Computed values

formula  symmetry  system  method  result  measured
LuBa₂SbO₆  Fm3̄m  -  r2SCAN  formation energy -3.01 eV/atom  -
InPtMg  F4̄3m  -  r2SCAN  bulk modulus 94 GPa  -
PdCuV₆  Pm3̄  -  PBEsol  density of states within about 0.2 eV of the Fermi level 1.497 states/eV per atom; shear modulus (Hill average) 90.09 GPa; Young's modulus (Hill average) 236.1 GPa; elastic constant C11 380.7 GPa; elastic constant C12 121.0 GPa; elastic constant C44 70.29 GPa  -
iron (Fe)  Fm3̄m  at 7.5 GPa  MEAM (force field)  volume 11.3 Å³/atom  Fe (Fm-3m) at ambient pressure: volume 11.58 Å³/atom (diffraction)
LaGdO₂  C2/m  -  WC  magnetic moment 1.70 μB/atom  -
sudovikovite (platinum diselenide)  -  -  r2SCAN+D3(BJ)  density of states within about 0.4 eV of the Fermi level 0.189 states/eV per atom  -
Zn₂HgMg₂Te₅  R3m  -  HSEsol  calculated smallest direct gap 1.371 eV  -
ruthenium (Ru)  -  -  r2SCAN  density of states within about 0.2 eV of the Fermi level 0.757 states/eV per atom; mean Fermi velocity 7.124 10⁵ m/s; shear modulus (Hill average) 206.1 GPa; Young's modulus (Hill average) 514.6 GPa; elastic constant C11 607.6 GPa; elastic constant C12 204.1 GPa  shear modulus 172 GPa, Young's modulus 414 GPa (annealed), C11 563 GPa (hexagonal, single crystal, 298 K), C12 188 GPa (hexagonal, single crystal, 298 K)